{"compound": "Al2Mg2Te2Se3", "space_group": "P-3m1", "method": "r2SCAN+rVV10", "first moment of the normalized magnesium partial phonon density of states [cm⁻¹]": 201, "first moment of the normalized aluminum partial phonon density of states [cm⁻¹]": 300, "first moment of the normalized tellurium partial phonon density of states [cm⁻¹]": 106, "first moment of the normalized selenium partial phonon density of states [cm⁻¹]": 130}
{"compound": "silicon(IV) oxide", "space_group": "P2_1/c", "expt.": "SiO2 (P42/mnm): highest zone-centre phonon = 966.2 cm⁻¹ (Raman)", "method": "r²SCAN", "remark": "without LO-TO splitting", "highest phonon wavenumber at q = 0 (without LO–TO splitting) [cm⁻¹]": 1215}
{"compound": "TaGaZn2N4", "space_group": "Pmn2_1", "system": "at 600 K", "method": "r²SCAN", "cubic anharmonic force as a percentage of the harmonic force at classical thermal displacements": 22, "100 × τ_4ph⁻¹/τ_total⁻¹ for heat-carrying modes": 11, "off-diagonal contribution to lattice thermal conductivity in percent": 2}
{"compound": "Egyptian blue (calcium copper tetrasilicate)", "method": "r²SCAN", "rms vibrational amplitude of calcium along a single axis at T = 298 K [Å]": 0.089, "rms vibrational amplitude of copper along a single axis at T = 298 K [Å]": 0.078, "rms vibrational amplitude of silicon along a single axis at T = 298 K [Å]": 0.075, "rms vibrational amplitude of oxygen along a single axis at T = 298 K [Å]": 0.114}
{"compound": "alpha-cupric pyrophosphate", "method": "HSE06", "optical permittivity ε_opt": 3.06, "optical index n": 1.75, "birefringence Δn": 0.157, "normal-incidence reflectivity from ε∞": 0.074, "electronic polarizability volume [Å³ per formula unit]": 12.0}
{"compound": "barium yttrium tantalate", "space_group": "I4/m", "system": "holes", "method": "HSE06 + spin-orbit coupling", "thermoelectric power at 300 K and a carrier density of 1e+18 cm⁻³ [uV/K]": 766, "thermoelectric power at 300 K and a carrier density of 1e+19 cm⁻³ [uV/K]": 568, "thermoelectric power at 300 K and a carrier density of 1e+20 cm⁻³ [uV/K]": 370, "thermoelectric power at 300 K and a carrier density of 1e+21 cm⁻³ [uV/K]": 175}
{"compound": "Ir2NiF9", "space_group": "P321", "method": "r2SCAN+U", "rms vibrational amplitude of nickel along a single axis at T = 0 K [Å]": 0.044, "rms vibrational amplitude of iridium along a single axis at T = 0 K [Å]": 0.028, "rms vibrational amplitude of fluorine along a single axis at T = 0 K [Å]": 0.063}
{"compound": "La4N2Se2S", "space_group": "C2/m", "method": "r2SCAN + spin-orbit coupling", "remark": "The undoped crystal's own electrons and holes change the coefficient by 10 μV/K or more up to 10¹⁸ per cm³ at 900 K, and the second set's often at heavier doping and lower temperature too. Those values hang on the gap, and on giving electrons and holes the same relaxation time. r2SCAN usually makes a gap too narrow. HSE06 gives these bands a gap of 1.62 eV", "intrinsic Seebeck coefficient at 600 K with DOS scattering [uV/K]": 403, "intrinsic Seebeck coefficient at 900 K with DOS scattering [uV/K]": 64}
{"compound": "SrSi7P10", "space_group": "P1", "method": "HSE06 + spin-orbit coupling", "intrinsic Seebeck coefficient at 900 K with DOS scattering [uV/K]": -737}
{"compound": "GaLa3O6", "space_group": "Cmc2_1", "method": "r²SCAN", "ω_max [cm⁻¹]": 646, "highest Γ-point LO phonon wavenumber [cm⁻¹]": 644, "average phonon wavenumber [cm⁻¹]": 289, "Debye temperature ΘD based on the mean phonon frequency ⟨ω⟩ [K]": 554, "widest phononic band gap [cm⁻¹]": 48, "zero-point energy [meV per atom]": 53.7}
{"compound": "Sr3Y2UP6", "space_group": "C2/m", "method": "r2SCAN+rVV10", "E_f [eV/atom]": -1.5}
{"compound": "lead zirconium oxide", "space_group": "R-3", "system": "at 300 K", "method": "r2SCAN+rVV10", "median mean free path (MFP) of heat-conducting phonons [nm]": 41, "κ-weighted median phonon speed [km s⁻¹]": 2.1, "thermal-conductivity-weighted median phonon lifetime [ps]": 16}
{"compound": "BaSi4O9", "space_group": "P-6c2", "system": "electrons", "method": "r2SCAN + spin-orbit coupling", "maximum S²σ/τ at 600 K for abs(S) ≥ 100 μV/K [×10¹⁰ W/(m K² s)]": 9.3, "maximum S²σ/τ at 900 K for abs(S) ≥ 100 μV/K [×10¹⁰ W/(m K² s)]": 20}
{"compound": "TiRa3S5", "space_group": "I4/mcm", "system": "at 300 K", "method": "r2SCAN+rVV10", "median mean free path (MFP) of heat-conducting phonons [nm]": 16, "κ-weighted median phonon speed [km s⁻¹]": 1.8, "thermal-conductivity-weighted median phonon lifetime [ps]": 8.1}
{"compound": "langasite TaFe3Ba3Si2O14", "method": "r2SCAN+U and HSE06", "optical permittivity ε_opt": 3.53, "ionic contribution to the dielectric constant": 9.93, "optical index n": 1.88, "birefringence Δn": 0.074, "normal-incidence reflectivity from ε∞": 0.093, "electronic polarizability volume [Å³ per formula unit]": 36.5}
{"compound": "MgBa2H6", "space_group": "P-3m1", "system": "holes", "method": "HSE06 + spin-orbit coupling", "thermoelectric power at 300 K and a carrier density of 1e+18 cm⁻³ [uV/K]": 659, "thermoelectric power at 300 K and a carrier density of 1e+19 cm⁻³ [uV/K]": 461, "thermoelectric power at 300 K and a carrier density of 1e+20 cm⁻³ [uV/K]": 266, "thermoelectric power at 300 K and a carrier density of 1e+21 cm⁻³ [uV/K]": 84}